Computed values

Calculations on SiO2 in P6322 (ε_[0001] = -0.8%, uniaxial) with RS-DDH yield a calculated smallest direct gap of 9.986 eV. In experiments on unstrained SiO2 (P42/mnm), the optical gap is 8.75 eV (single crystal, 290 K, optical absorption threshold).

Calculations on BiLuC3N6 in R3 (biaxially strained by +1% in the (0001) plane) with PBEsol yield a calculated smallest direct gap of 2.804 eV.

With PBEsol, we obtain for PdLi2Se2 in Cmc21 a calculated smallest direct gap of 1.051 eV.

Calculations on Cu6SrF8 in R-3 (biaxially strained by +0.75% in the (0001) plane) with HSE06 yield a calculated smallest direct gap of 1.973 eV.

Calculations on ZnPb4Se5 in R-3m with HSE06 yield a calculated smallest direct gap of 0.654 eV.

With r²SCAN+D3(BJ)-ATM, we obtain for In2ScAl5N8 in Cm a calculated smallest direct gap of 2.562 eV.

With revPBE0, we obtain for CdZn2O3 in P3m1 a calculated smallest direct gap of 1.854 eV.

With HSE06, we obtain for Ti2Si3C5 in I-4m2 (same cell size and shape as Hf2Si3C5) a calculated smallest direct gap of 1.182 eV.